{"formula": "rhombohedral In3Ga3WO12", "sg": "R3, #146", "xc": "GGA-PBE", "average electron effective mass [m₀]": 0.28}
{"formula": "tetragonal NbWO5", "sg": "I4mm, #107", "case": "at a pressure of 2 GPa", "xc": "GGA-PBE", "change in cell volume [%]": -1.487}
{"formula": "cubic TlCl (thallium monochloride)", "sg": "Pm-3m, #221", "lab value": "volume = 29.68 Å³/atom (diffraction)", "xc": "PET-MAD-S 1.6 (machine-learned potential)", "average volume per atom [Å3/atom]": 28.3}
{"formula": "orthorhombic MnFePtNi9", "sg": "Amm2, #38", "case": "+2.4% equibiaxial strain in (001)", "xc": "GGA-PBEsol", "longest Pt bond length in the first coordination shell [Å]": 2.572, "εzz (z normal to the (001) plane) [%]": -1.562}